Computed values

* α-As2Te3 in C2/m: r2SCAN+D4 lattice parameter along the a axis 14.699 angstrom, unit cell dimension b 4.021 angstrom, c-axis lattice parameter 10.038 angstrom, beta 94.68 degrees [experimental value: a = 14.4 Å (300 K, on the paper's own axes)]
* orthorhombic ScPrO3: rVV10 (remark: 4f levels left out) computed minimum direct band gap 4.23 eV [experimental value: band gap = 4.74 eV]
* iron pyrite (FeS2): r²SCAN crystal cohesive energy 4.01 eV per atom [experimental value: cohesive energy = 3.92 eV per atom (pyrite)]
* La3S4 in I-43d: r2SCAN+D3 K_0 83 GPa [experimental value: bulk modulus = 74 GPa]
* hexagonal Li3N in P6/mmm, hexagonal: rev-vdW-DF2 formation enthalpy -0.47 eV per atom [experimental value: formation enthalpy = -164.8 kJ/mol (hexagonal, 298 K)]
* A-La2O3: PBEsol K_0 124 GPa [experimental value: bulk modulus = 113 GPa (powder, high-pressure equation of state)]
* AgNbO3 in Pbcm, on the r2SCAN structure: G0W0@HSE06 computed minimum direct band gap 3.70 eV [experimental value: band gap = 2.8 eV (polycrystal, UV-vis absorption)]
* Hg3AsS4Cl in P63mc: optB88-vdW formation enthalpy -0.28 eV per atom